Computed values

Crystal  Space group  Case  Theory  Result  experimental value
Ag1 W1  Cmme, orthorhombic  -  PET-OMat-S (machine-learned potential)  energy of formation 0.33 eV/atom  -
Pt2 Rb1 S3  R$\bar{3}$m, rhombohedral  -  DFT-PBEsol  energy of formation -0.72 eV/atom  -
orthorhombic potassium niobate  -  initial structure: Pm  DFT-PBE  volume 13.4 Å³/atom  volume = 12.94 Å³/atom (diffraction)
Al1 La3 O6  Pm, monoclinic  -  SevenNet-l3i5 (machine-learned potential)  bulk modulus 125 GPa  -